Computed values

compound; symmetry; case; functional; calculated VBM–CBM gap [eV]; experimental value
lithium yttrium copper phosphide (LiYCu₂P₂); P3̄m1; (101̄0) surface plane, 13.6 Å thick film; BEEF-vdW; 0.0; -
TaNb₄Ru₅ intermetallic; P4/m; -; HISS; 0.0; -
CaZnAs; C2/m; -; HSE06; 0.8; -
Hf₃S₂SeTe₃; R3; -; HSEsol; 0.3; -
Ca3LaY4C16; I4mm; -; PBEsol; 0.0; -
Lu₂KRbP₂O; I4mm; -; HSE06; 0.9; -
Ta4CN; C2/m; (010) surface, 7.7 Å film; HISS; 0.0; -
Hf₂N₂O(010) surface; P2₁/m; 6.8 Å thick film; HISS; 3.6; -
NbS2F2; P-1; sheet, 1 layer; SG4; 1.8; -
La₄RuIr intermetallic; Cmmm; (100) surface plane, 9.4 Å thick film; HISS+SOC; 0.0; -
Ga₅N₂P₂Sb(112̄0) surface; R3m; 7.3 Å thick film; HISS+SOC; 0.9; -
V7Cr; I4/mmm; (100) surface, 10.4 Å film; PBEsol; 0.0; -
Sc6As2S; C2/m; (110) surface, 14.1 Å film; HSE06; 0.0; -
CrCuSr₂O₃S; P4/nmm; -; sX-LDA; 2.6; -
hafnium titanium nitride (Hf₄TiN₅); I4/m; (001) surface plane, 8.9 Å thick film; HSE06; 0.0; -
KAsF₆(010) surface; C2/m; 7.7 Å thick film; PBEsol; 5.7; -
platinum sulfide (PtS₂); R3̄m; sheet, 2L; GW (G0W0 from r²SCAN); 2.4; PtS2 (1T layered, P-3m1): band gap 1.03 eV (few layers, film, 3.8 nm, 77 K, STS)
calcium ruthenium cobalt arsenide (CaRuCoAs₂); I4̄m2; (100) surface plane, 4.0 Å thick film; HSE06; 0.0; -
CdZn3Se2Te2; R3m; (11-20) surface, 10.5 Å film; vdW-DF3-opt1; 1.3; -
IrCo₂Ni intermetallic; P6̄m2; (112̄0) surface plane, 6.5 Å thick film; HSE03; 0.0; -
Hf₄ZrCo₅ intermetallic; P4/mmm; (110) surface plane, 6.6 Å thick film; r²SCAN; 0.0; -
In4PAs3; R-3m; (11-20) surface, 7.9 Å film; LDA; 0.0; -
CoLuO₃ perovskite; -; -; HSE06; 3.2; -
iron zirconium silicide (Fe₂Zr₃Si₄); C2/m; (010) surface plane, 7.8 Å thick film; HISS; 0.0; -
Sc₅GeS₄; I4/m; -; HSE06; 0.0; -
Zr₂Co₂Cu intermetallic; P4/mbm; (100) surface plane, 13.2 Å thick film; HSE12s; 0.0; -
RhGaSe3; P21/m; sheet, 3 layers; r²SCAN+rVV10; 1.0; -
CdMgZn₂S₃Se; Pm; -; HSE06; 2.8; -
Ba₃Sr₂Pd intermetallic; Immm; (100) surface plane, 8.7 Å thick film; HSE06; 0.0; -
molybdenum cobalt nickel silicide (Mo₂CoNi₃Si₆); Pm; -; r²SCAN; 0.0; -
Ba2LaO3; -; (001) film, about 12 Å thick (on the ordered crystal's own axes), with Sr for the outermost Ba; PBEsol; 0.0; -
lanthanum tantalum niobium oxide (La₂TaNbO₈); C2; -; GW (G0W0 from HSE06); 6.0; -